monoclinic Tm₄N₂S₃ (C2/m) by DFT (r2SCAN) => heat of formation -2.29 eV atom⁻¹
orthorhombic ordered Cs₀.₇₅Rb₀.₂₅Te (Pmc2₁) by hybrid DFT (HSE06) => theoretical band-gap energy 1.78 eV
RbLaS2 (R-3m) by hybrid DFT (HSE06) => theoretical band-gap energy 3.47 eV; vs measured: RbLaS2 (R-3m): band gap = 3.84 eV (doped, band edge in photoluminescence excitation)
monoclinic GaRbSb₂ (Cc) by r²SCAN+rVV10 => decomposition energy ΔEd (compound minus competing phases) -10 meV/atom
CsNaAu2S2 (Cm) by r²SCAN+rVV10 => V/N 29.4 Å3/atom
Sr2NbMoO6 (P4/mbm) by DFT (r2SCAN) => net magnetization 0.00 μB per atom
tetragonal CdPd₂Ti₆ (I4/mmm) by DFT (r2SCAN) => mass density 6.77 g cm⁻³, decomposition energy ΔEd (compound minus competing phases) 14 meV/atom, E_coh 4.47 eV atom⁻¹, electronic density of states at the Fermi level N(EF) 0.69 per eV per atom
tetragonal Ga₂PdS₄ (I4/m) by r²SCAN+rVV10 => mass density 4.34 g cm⁻³, decomposition energy ΔEd (compound minus competing phases) 27 meV/atom, E_coh 3.95 eV atom⁻¹
hexagonal FeMn₃ (P6₃/mmc) by DFT (PBE) => bulk modulus B 249 GPa
orthorhombic Re₂W₃ScB₄ (Pmmm) by DFT (r2SCAN) => shear modulus G 198 GPa, tensile modulus 493 GPa
orthorhombic CdNa₂Se₂ (Pbcn) by r²SCAN+rVV10 => heat of formation -1.04 eV atom⁻¹
AgAuBr2 (P-42m) by r²SCAN+rVV10 => net magnetization 0.00 μB per atom
cubic Cs₂RuCl₆ (cesium hexachlororuthenate(IV)) (Fm3̄m) by r²SCAN+rVV10 => net magnetization 0.22 μB per atom
tetragonal VTaCu₆S₈ (P4̄m2) by DFT (r2SCAN) => net magnetization 0.00 μB per atom
tetragonal KBiTi2O6 (P4mm) by DFT (r2SCAN) => V/N 11.9 Å3/atom
CrTa2O6 (P42/mnm) by DFT (PBE) => heat of formation -2.52 eV atom⁻¹